{"formula": "K2Ba2Fe3Ru5As4P4", "sg": "P1", "xc": "DFT-r2SCAN", "B0 [GPa]": 57}
{"formula": "BeCN2", "sg": "Cc, No. 9", "xc": "DFT-r2SCAN", "ΔEf [eV per atom]": -0.4}
{"formula": "K2Fe2VO9P", "sg": "C2/m, No. 12", "xc": "r2SCAN+U", "shear modulus of elasticity [GPa]": 24, "elastic modulus [GPa]": 60}
{"formula": "FeInO3", "sg": "Pnma", "xc": "DFT-r2SCAN", "ΔEf [eV per atom]": -1.7}
{"formula": "Sn2FeGe", "sg": "Cmcm, No. 63", "xc": "DFT-r2SCAN", "crystal density [g/cm³]": 6.07, "formation energy ΔEcp relative to the most competing phases [meV per atom]": 96, "energy of cohesion [eV per atom]": 3.70, "Fermi-level density of states [per eV per atom]": 0.23}
{"formula": "Mo6CoTe6", "sg": "C2/m, No. 12", "case": "double counting: fixed, bands: r2scan, kelvin: 600", "xc": "r2SCAN+DMFT at 600 K with a fixed double counting, paramagnetic", "energy gap from paramagnetic DMFT [eV]": 0.0, "largest long-lived local moment of the paramagnet along a single axis from dynamical mean-field theory [μB]": 1.75, "maximum instantaneous local moment along a single axis (DMFT) [μB]": 1.87}
{"formula": "ZnGaSnSb3", "sg": "P2221", "xc": "r2SCAN+rVV10", "net spin moment [Bohr magnetons per atom]": 0.0}
{"formula": "VRuAlO5", "sg": "P2/c, No. 13", "xc": "r2SCAN+U", "maximum local moment m_max [μB]": 0.94, "spontaneous magnetization [T]": 0.00, "energy of the lowest non-ferromagnetic order relative to the ferromagnetic state [meV per magnetic atom]": -30}
{"formula": "AgNiSr", "sg": "I4/mmm, No. 139", "xc": "DFT-r2SCAN", "crystal density [g/cm³]": 6.06, "formation energy ΔEcp relative to the most competing phases [meV per atom]": 251, "energy of cohesion [eV per atom]": 3.05, "Fermi-level density of states [per eV per atom]": 0.63}
{"formula": "CaB2C2", "sg": "Cmce, No. 64", "xc": "DFT-HSE06", "computed bandgap [eV]": 1.0}
{"formula": "ZnSr2SiS5", "sg": "P21, No. 4", "xc": "DFT-r2SCAN", "average volume per atom [Å3/atom]": 24}
{"formula": "InAuMgSe2", "sg": "P-3m1, No. 164", "xc": "r2SCAN+rVV10", "average volume per atom [Å3/atom]": 24}
{"formula": "1T-TiTe2", "sg": "P-3m1", "xc": "rev-vdW-DF2", "average volume per atom [Å3/atom]": 27, "expt.": "volume = 26.76 Å³/atom (diffraction)"}
{"formula": "UPaLiO6", "sg": "C2/m, No. 12", "xc": "DD-r2SCANH with spin-orbit coupling", "computed bandgap [eV]": 3.8}
{"formula": "BiPb2TlO4", "sg": "Pmn21, No. 31", "case": "carriers: holes", "xc": "HSE06 with spin-orbit coupling where it matters, at 300 K", "hole density-of-states effective mass (HSE06) [m_0]": 5.60}
{"formula": "lithium iodide", "sg": "P63mc, No. 186", "xc": "DFT-r2SCAN", "B0 [GPa]": 16, "expt.": "LiI (NaCl structure, Fm-3m): bulk modulus = 17.26 GPa (ultrasonic)"}